First-principles data

Calculations on a free-standing 2D crystal of HfS₂Se₂Sn (in-plane εxx = εyy = -1.6%) with PW91 yield a DOS near EF (about ±0.2 eV) of 0.148 states/eV per atom.
Calculations on TiWO5 in Amm2 with PBEsol yield a DOS near EF (about ±0.2 eV) of 0.088 states/eV per atom.
With r2SCAN+rVV10, we obtain for a sheet of TaSn3Se8 (+3% biaxial strain in its plane) (remark: doubtful) a DOS near EF (about ±0.2 eV) of 0.253 states/eV per atom.
Calculations on Ag₂Al₃Ni in P4/mmm ((001) plane strained biaxially by -1.5%) with WC yield a DOS near EF (about ±0.2 eV) of 0.314 states/eV per atom.
With r²SCAN, we obtain for MoGa in Cmcm a DOS near EF (about ±0.2 eV) of 0.738 states/eV per atom and an average electron speed at the Fermi level of 3.902 10⁵ m/s.
With r2SCAN+D3(BJ), we obtain for PbSi₃Sn₆ in Cm (uniaxial strain ∥ [100]: -4.5%, transverse dimensions constant) a DOS near EF (about ±0.2 eV) of 0.025 states/eV per atom.
With PBE, we obtain for MnSiZn₂ in Fm3̄m (P = 12 GPa) (remark: doubtful) a DOS near EF (about ±0.2 eV) of 0.793 states/eV per atom and an average electron speed at the Fermi level of 4.491 10⁵ m/s.
Calculations on FeNiPdPt in Pmmm ((010) plane strained biaxially by +1.2%) with PBE yield a DOS near EF (about ±0.2 eV) of 0.878 states/eV per atom, a spin polarization P close to the Fermi level of -55.84 %, a largest local spin magnetic moment μ_spin of 3.194 μB, an energy difference ΔE with respect to the unstrained lattice of 2.747 meV atom⁻¹ and an average of the two in-plane principal stresses (tension taken as positive) of 2.703 GPa.
Calculations on ordered PtGe₀.₂₅Si₀.₇₅ in Pm (at the lattice parameters of Ni₄GeSi₃) with LDA yield a DOS near EF (about ±0.2 eV) of 0.200 states/eV per atom.
With PBEsol, we obtain for Co3Ni3Cd2N2 in Pmmm (+1.5% uniaxial strain along [100]) a DOS near EF (about ±0.2 eV) of 0.844 states/eV per atom, a spin polarization P close to the Fermi level of -39.46 %, a largest local spin magnetic moment μ_spin of 0.947 μB, an energy difference ΔE with respect to the unstrained lattice of 2.151 meV atom⁻¹ and a uniaxial stress (+ tensile, − compressive) of 4.066 GPa.
With PW91, we obtain for Cu₅Hf in F4̄3m (P = 10 GPa) a DOS near EF (about ±0.2 eV) of 0.535 states/eV per atom.
With AM05, we obtain for NbCrAlC in P-6m2 (+2.4% biaxial strain in the (11-20) plane, other dimensions held) a DOS near EF (about ±0.2 eV) of 0.728 states/eV per atom.
Calculations on GeNiPt in P6₃/mmc with PBE+SOC yield a DOS near EF (about ±0.2 eV) of 0.602 states/eV per atom.
Calculations on rock-salt CNb in Fm3̄m with LDA yield a DOS near EF (about ±0.2 eV) of 0.357 states/eV per atom, an average electron speed at the Fermi level of 8.243 10⁵ m/s, a Hill shear modulus of 228.8 GPa, a modulus of elasticity (Hill average) of 559.9 GPa, an elastic tensor component C11 of 760.3 GPa and an elastic tensor component C12 of 126.0 GPa. Measurements on it find a shear modulus of 198 GPa (room-temperature experiment of Brown et al. 1966), a Young's modulus of 429 GPa (polycrystal, 300 K, nanoindentation), a C11 of 620 GPa (rock salt, single crystal) and a C12 of 200 GPa (rock salt, single crystal).
Calculations on NbSi₄Ti in F222 with WC yield a DOS near EF (about ±0.2 eV) of 0.256 states/eV per atom.
Calculations on AgMo₃ in Pm3̄m with PBE yield a DOS near EF (about ±0.2 eV) of 0.626 states/eV per atom and an average electron speed at the Fermi level of 6.200 10⁵ m/s.
Calculations on CoRhPdSn in F-43m (at 15 GPa) with PBE yield a DOS near EF (about ±0.2 eV) of 1.090 states/eV per atom, an average electron speed at the Fermi level of 2.333 10⁵ m/s, a spin polarization P close to the Fermi level of -55.52 % and a largest local spin magnetic moment μ_spin of 1.637 μB.
With optB88-vdW, we obtain for Al₄CuRu in Cmmm a DOS near EF (about ±0.2 eV) of 0.361 states/eV per atom.
Calculations on CaSn in Cmcm with TPSS yield a DOS near EF (about ±0.2 eV) of 0.491 states/eV per atom.
With LDA, we obtain for AuLa in Cmcm a DOS near EF (about ±0.2 eV) of 0.756 states/eV per atom and an average electron speed at the Fermi level of 4.327 10⁵ m/s.
Calculations on ordered In₀.₇₅Ga₀.₂₅P in I422 (P = 0.5 GPa) with PBEsol yield a DOS near EF (about ±0.2 eV) of 0.567 states/eV per atom.
With r²SCAN, we obtain for Fe₅Mn₂ in R3̄m (uniaxial strain ∥ [0001]: +4.5%, transverse dimensions constant) (remark: doubtful) a DOS near EF (about ±0.2 eV) of 1.792 states/eV per atom.
Calculations on GeNiPd in P4/nmm ((001) plane strained biaxially by +1.5%) with PBEsol yield a DOS near EF (about ±0.2 eV) of 0.169 states/eV per atom, an energy difference ΔE with respect to the unstrained lattice of 4.685 meV atom⁻¹ and an average of the two in-plane principal stresses (tension taken as positive) of 3.807 GPa.
Calculations on Ga2NP in P3m1 with r²SCAN yield a DOS near EF (about ±0.2 eV) of 0.058 states/eV per atom.
With LDA, we obtain for rock-salt BiSe a DOS near EF (about ±0.2 eV) of 0.715 states/eV per atom.
With GFN1-xTB (tight binding), we obtain for Nb₂S₅ in I4/mmm a DOS near EF (about ±0.2 eV) of 0.692 states/eV per atom.
With PBE, we obtain for Mo6IrAu in Pm-3 (+2% biaxial strain in the (110) plane) a DOS near EF (about ±0.2 eV) of 1.060 states/eV per atom, an energy difference ΔE with respect to the unstrained lattice of 11.65 meV atom⁻¹ and an average of the two in-plane principal stresses (tension taken as positive) of 6.032 GPa.
Calculations on CoGeSi₃Ti in C2 with PBEsol yield a DOS near EF (about ±0.2 eV) of 0.668 states/eV per atom.
Calculations on BiS₃ in R3m with PBEsol yield a DOS near EF (about ±0.2 eV) of 0.531 states/eV per atom and an average electron speed at the Fermi level of 4.015 10⁵ m/s.
Calculations on AsSiTa in P4/nmm ((001) plane strained biaxially by +1%) with PBE yield a DOS near EF (about ±0.2 eV) of 0.272 states/eV per atom.
Calculations on C₃GeSi₄ in Amm2 (uniaxially strained by +2.4% along [010]) with r²SCAN yield a DOS near EF (about ±0.2 eV) of 0.095 states/eV per atom, an energy difference ΔE with respect to the unstrained lattice of 5.906 meV atom⁻¹ and a uniaxial stress (+ tensile, − compressive) of 6.134 GPa.
With r²SCAN, we obtain for a free-standing 2D crystal of MgMnSSe (at the lattice parameters of MnFeSSe) a DOS near EF (about ±0.2 eV) of 0.129 states/eV per atom, a spin polarization P close to the Fermi level of -6.16 % and a largest local spin magnetic moment μ_spin of 3.928 μB.